Computed values

1T-silicon ditelluride (#164), -3% uniaxial strain along [11-20] by BEEF-vdW → volume per atom 29.1 Å³/atom
cubic tin ditelluride (SnTe2) (#205), started as pyrite by r2SCAN+rVV10 → volume per atom 35.7 Å³/atom
tetragonal Sc5MnPd4 (#123) by HISS → volume per atom 18.6 Å³/atom
rhombohedral ZnPb3S4 (#166) by DFT-r2SCAN → volume per atom 23.8 Å³/atom
CsScSSe (R3m) by SevenNet-l3i5 (machine-learned potential) → volume per atom 27.9 Å³/atom
trigonal LiCu2F6 (#150) by DFT-r2SCAN (remark: doubtful: two programs disagree under PBEsol) → volume per atom 10.3 Å³/atom
cubic CaInF6 (#225), -1.5% biaxial strain in the (001) plane by DFT-PBEsol → volume per atom 19.4 Å³/atom
cubic K3TeO4F (#215) by PET-OMat-S (machine-learned potential) → volume per atom 21.2 Å³/atom
monoclinic Hf2SnSe6 (#12) by rev-vdW-DF2 → volume per atom 26.2 Å³/atom
cubic SnAu (#221) by OFR2 → volume per atom 21.3 Å³/atom [experimental value: SnAu (P63/mmc): volume = 22.35 Å³/atom (diffraction)]
cubic Ba2Ru2O7 (#227) by DFT-PBEsol → volume per atom 13.7 Å³/atom
trigonal NaCrSe2 (#164), at 1.5 GPa by DFT-PBEsol → volume per atom 19.7 Å³/atom [experimental value: NaCrSe2 (R-3m) at ambient pressure: volume = 20.34 Å³/atom (4 K, diffraction)]
rhombohedral cesium tribromide (CsBr3) (#166) by TM → volume per atom 57.3 Å³/atom
rhombohedral Ag3O2 (#166) by r2SCAN-L → volume per atom 16.8 Å³/atom
tetragonal Y2BiO2 (#139), +2.4% uniaxial strain along [100] by MACE-MPA-0 (machine-learned potential) → volume per atom 20.7 Å³/atom
cubic LuNi6Se8 (#225) by DFT-HSE06 → volume per atom 24.1 Å³/atom